Calculated properties

- AgLi2PS4 (I-42m, No. 121): DFT-PBEsol average volume per atom 19.4 Å³/atom
- V4MoAl (P4/mmm): DFT (r2SCAN) average volume per atom 13.9 Å³/atom
- MgZrIrIn (F-43m), -3% uniaxial strain along [110]: MS2 average volume per atom 17.6 Å³/atom
- Sr2AuSb (Fm-3m): TPSS average volume per atom 30.7 Å³/atom
- LaFBrI (R3m, No. 160): vdW-DF-C09 average volume per atom 27.6 Å³/atom
- Zr4GaSnC2 (P-6m2, No. 187): hybrid DFT (HSE06) average volume per atom 17.4 Å³/atom
- AgAlO2 (P63/mmc): DFT (r2SCAN) average volume per atom 11.0 Å³/atom; vs experimental value: volume 11.09 Å³/atom (diffraction)
- Y3In (P4/mmm): DFT (LDA) average volume per atom 27.4 Å³/atom
- Ca3Ga2O6 (I4/mmm, No. 139), under 6 GPa: r2SCAN+D3(BJ)-ATM average volume per atom 11.7 Å³/atom
- CsInBr2 (R-3m, No. 166): r2SCAN+rVV10+SOC average volume per atom 40.9 Å³/atom
- SbS2 (C2/m, No. 12): PET-MAD-S 1.6+D3(BJ) (machine-learned potential) average volume per atom 24.8 Å³/atom
- InGa2BP4 (R3m, No. 160): DFT-PBEsol average volume per atom 19.2 Å³/atom